At the DFT-r2SCAN level, orthorhombic LaNi2AsN [No. 63] shows a maximum distance from Ni to its first-shell neighbors of 1.955 angstrom.
At the DFT-HSE06 level, In2Sb4N3P3 [P3m1] (remark: doubtful: it includes the strain energy of another functional's geometry) shows a formation energy per atom of 0.45 eV/atom.
According to AM05, rhombohedral ordered Hf0.75Ti0.25O2 [No. 166] has a computed band gap Eg of 1.90 eV.
According to r2SCAN+rVV10, SrPbLa2CoTe2O12 [R3] (on the lattice of BaSrLa2CoTe2O12) has an electron band mass of 3.91 m0.
According to r2SCAN+rVV10, C4H8N2S2 [C2/c] (at 4 GPa) has a volume per atom of 7.9 A^3/atom. When C4H8N2S2 (C2/c) at ambient pressure is measured, the volume is 9.57 Å³/atom (273 K, diffraction).
At the DFT-r2SCAN level, tetragonal Ti2CoCu [No. 123] (remark: doubtful) shows a formation energy per atom of -0.24 eV/atom.
According to DFT-PBEsol, PdFe8Pt3 [P2/m] has a net spin moment of 1.90 μ_B/atom.
According to DFT-r2SCAN, rhombohedral Pb3SnSe2Te2 [No. 160] (remark: doubtful) has a harmonic mean of the directional hole effective masses of 0.110 m0.
At the MACE-MPA-0 (machine-learned potential) level, monoclinic ordered GaSb0.25As0.75 [No. 8] (+1.5% uniaxial deformation along [001]) shows an E_strain of 1.369 meV atom⁻¹ and a uniaxial stress σ (positive in tension) of 1.159 GPa.
According to DFT-HSE06, rhombohedral MnCo4Te6 [No. 148] (-1% equibiaxial strain in (0001)) (remark: not the ground state) has an electronic density of states near the Fermi level (within about 0.4 eV) of 0.311 states/eV per atom, a degree of spin polarisation around EF of 50.83 % and a maximum site-projected spin moment of 4.224 μB.
According to r2SCAN+D3(BJ), monoclinic C12H4Cl4S4 [No. 14] (at 3 GPa) (remark: doubtful) has a harmonic mean of the directional hole effective masses of 4.518 m0.
According to DFT-PBEsol, trigonal CoPdSn2 [No. 164] has a softest optical mode frequency at q = 0 (negative if unstable) of 142.1 1/cm.
According to r2SCAN+rVV10, Mg6RhPt5 [Cmmm] (-4.5% uniaxial strain along [010]) has an electronic density of states near the Fermi level (within about 0.4 eV) of 0.257 states/eV per atom.
At the PET-OMat-S (machine-learned potential) level, monoclinic Zr4Mo3 [No. 12] shows a shear modulus (VRH average) of 34.15 GPa, a Hill-averaged Young's modulus of 93.98 GPa, a νH of 0.376, a longitudinal sound speed in the polycrystalline material of 4.631 km s⁻¹, a transverse acoustic velocity vT in polycrystalline form of 2.063 km s⁻¹ and a θD from elastic constants of 258.4 K.
According to rVV10, ZrTi3Te8 [R-3m] (remark: doubtful) has an electronic density of states near the Fermi level (within about 0.4 eV) of 0.516 states/eV per atom.
At the DFT-PBEsol level, In4Al2P3Sb2As [R3] (-0.75% biaxial strain in the (10-10) plane) shows an E_strain of 1.012 meV atom⁻¹ and an average of the two in-plane principal stresses (tension taken as positive) of -0.814 GPa.
According to PBEsol+SOC, tetragonal Ti3Mo2Cu [No. 123] has an electronic density of states near the Fermi level (within about 0.2 eV) of 1.123 states/eV per atom.
At the DFT-r2SCAN level, trigonal Ni2Cu7Sn3 [No. 156] (at 10 GPa) shows a volumetric change of -5.898 %.
According to MACE-MPA-0 (machine-learned potential), orthorhombic Mn2PtPdNi4 [No. 25] (remark: without LO-TO splitting) has an ω_max(Γ) of 244 1/cm.
According to r2SCAN50, delafossite AgInO2 [R-3m] (+3.6% shear strain between [11-20] and [0001]) has a computed band gap Eg of 4.68 eV. Experimentally, unstrained AgInO2 (R-3m) has a band gap of 2.0 eV.
At the BKS (force field) level, high quartz (SiO2) (+0.8% uniaxial deformation along [0001]) shows an E_strain of 0.287 meV atom⁻¹ and a uniaxial stress σ (positive in tension) of 0.842 GPa.
According to DFT-r2SCAN, orthorhombic BaAg2Pd [No. 63] (-1.6% equibiaxial strain in (100)) has a volume per atom of 24.4 A^3/atom.
At the rev-vdW-DF2 level, monoclinic N [No. 15] shows a volume per atom of 20.5 A^3/atom.
According to GAM, trigonal TiMo3S2Se4Te2 [No. 156] has an electronic density of states near the Fermi level (within about 0.4 eV) of 0.314 states/eV per atom, a degree of spin polarisation around EF of 3.26 % and a maximum site-projected spin moment of 0.157 μB.